Calculated properties

Sc3LaO6 in R-3 was studied in DFT (PBEsol) (remark: doubtful), where its lattice thermal conductivity along the c axis at 300 K equals 3.431 W/(m K).
TiSi4C5 in R3m was studied in r2SCAN meta-GGA (remark: doubtful), where its lattice thermal conductivity along the c axis at 300 K equals 40.77 W/(m K).
Within DFT (PBEsol), MgBaAsF in P4/nmm (remark: doubtful) is found to have a lattice thermal conductivity along the c axis at 300 K of 2.566 W/(m K).
Within r2SCAN meta-GGA, AlGaAs2 in P3m1 (remark: doubtful: two programs disagree under PBEsol) is found to have a lattice thermal conductivity along the c axis at 300 K of 37.12 W/(m K). Experimentally, Al0.5Ga0.5As (alloy, F-43m) has a thermal conductivity of 11 W/(m K) (alloy).
Zn3HgSe4 in P3m1 was studied in r2SCAN meta-GGA (remark: doubtful), where its lattice thermal conductivity along the c axis at 300 K equals 1.089 W/(m K).
Within DFT (PBEsol), InGa4AlSb6 in P3m1 (remark: doubtful) is found to have a lattice thermal conductivity along the c axis at 300 K of 7.549 W/(m K).
wurtzite GaSb in P63mc was studied in r2SCAN meta-GGA (remark: doubtful), where its lattice thermal conductivity along the c axis at 300 K equals 27.55 W/(m K). When GaSb (zincblende, F-43m) is measured, the thermal conductivity is 0.32 W/(cm K) (single crystal, 300 K).
Within r2SCAN meta-GGA, CdMgSe2 in R3m (remark: doubtful) is found to have a lattice thermal conductivity along the c axis at 300 K of 6.810 W/(m K).
Within DFT (PBEsol), NbNO in I4_1md (remark: doubtful: two programs disagree under PBEsol) is found to have a lattice thermal conductivity along the c axis at 300 K of 4.244 W/(m K).
Ca2Ba2As2O in I4/mmm was studied in DFT (PBEsol) (remark: doubtful), where its lattice thermal conductivity along the c axis at 300 K equals 1.665 W/(m K).
Within DFT (PBEsol), Cd4HgSe5 in I-4 (remark: doubtful) is found to have a lattice thermal conductivity along the c axis at 300 K of 2.205 W/(m K).
Within DFT (PBEsol), SnAg2BeTe4 in I-42m (remark: doubtful: two programs disagree under PBEsol) is found to have a lattice thermal conductivity along the c axis at 300 K of 2.349 W/(m K).
Within r2SCAN meta-GGA, InAl4P4As in R3m (remark: doubtful: the differences between the cells may be largely numerical noise or rounding) is found to have a lattice thermal conductivity along the c axis at 300 K of 16.25 W/(m K).
rhombohedral BN (-1% uniaxial strain along [11-20]) was studied in rev-vdW-DF2 (remark: doubtful), where its lattice thermal conductivity along the c axis at 300 K equals 6.473 W/(m K). Experimentally, unstrained BN (P63/mmc) has a thermal conductivity of 4.8 W/(m K) (along c, 295 K, time-domain thermoreflectance).
Ga4NP2As in P-4m2 was studied in DFT (PBEsol) (remark: doubtful), where its lattice thermal conductivity along the c axis at 300 K equals 14.62 W/(m K).
Within r2SCAN meta-GGA, Cd4SSe2Te in P3m1 (remark: doubtful) is found to have a lattice thermal conductivity along the c axis at 300 K of 4.067 W/(m K).
CaMgSe2 in R3m was studied in r2SCAN meta-GGA (remark: doubtful), where its lattice thermal conductivity along the c axis at 300 K equals 3.998 W/(m K).
PtO2 in P6_3mc (-2% biaxial strain in the (0001) plane) was studied in rev-vdW-DF2 (remark: doubtful), where its lattice thermal conductivity along the c axis at 300 K equals 2.801 W/(m K).
Within DFT (PBEsol), MgCd5S5Se in P3m1 (remark: doubtful) is found to have a lattice thermal conductivity along the c axis at 300 K of 6.597 W/(m K).
Within r2SCAN meta-GGA, CuAu-ordered AlGaN2 in P-4m2 (remark: doubtful: two programs disagree under PBEsol) is found to have a lattice thermal conductivity along the c axis at 300 K of 122.3 W/(m K).
Within DFT (PBEsol), Al2CdGeN4 in I-42m (remark: doubtful: two programs disagree under PBEsol) is found to have a lattice thermal conductivity along the c axis at 300 K of 46.45 W/(m K).
PbHfO3 in R-3 was studied in r2SCAN meta-GGA (remark: doubtful: two programs disagree under PBEsol), where its lattice thermal conductivity along the c axis at 300 K equals 0.986 W/(m K).
Within r2SCAN meta-GGA, Zn6MgSe7 in R3m (remark: doubtful) is found to have a lattice thermal conductivity along the c axis at 300 K of 11.66 W/(m K).
Within DFT (PBEsol), BiKTe2 in R3m (remark: doubtful) is found to have a lattice thermal conductivity along the c axis at 300 K of 1.102 W/(m K).
Within DFT (PBEsol), Zn7CdS8 in P3m1 (remark: doubtful) is found to have a lattice thermal conductivity along the c axis at 300 K of 10.39 W/(m K).
Within r2SCAN meta-GGA, GaInN2 in P-4m2 (remark: doubtful: two programs disagree under PBEsol) is found to have a lattice thermal conductivity along the c axis at 300 K of 75.43 W/(m K).
hexagonal LiO (-1% uniaxial strain along [11-20]) was studied in DFT (PBEsol) (remark: doubtful), where its lattice thermal conductivity along the c axis at 300 K equals 5.095 W/(m K).
Within DFT (PBEsol), Cd2Hg3Se5 in R3m (remark: doubtful: two programs disagree under PBEsol) is found to have a lattice thermal conductivity along the c axis at 300 K of 1.024 W/(m K).
Within DFT (PBEsol), Ge3Si5C8 in P3m1 (remark: doubtful) is found to have a lattice thermal conductivity along the c axis at 300 K of 95.20 W/(m K).
Within DFT (PBEsol), MgCd4Se5 in R3m (remark: doubtful: two programs disagree under PBEsol) is found to have a lattice thermal conductivity along the c axis at 300 K of 4.900 W/(m K).
Be3Zn3S4Te2 in P3m1 was studied in DFT (PBEsol) (remark: doubtful), where its lattice thermal conductivity along the c axis at 300 K equals 12.34 W/(m K).
GaAl2N3 in I4/mmm (-2.4% biaxial strain in the (001) plane) was studied in r2SCAN meta-GGA (remark: doubtful), where its lattice thermal conductivity along the c axis at 300 K equals 24.11 W/(m K).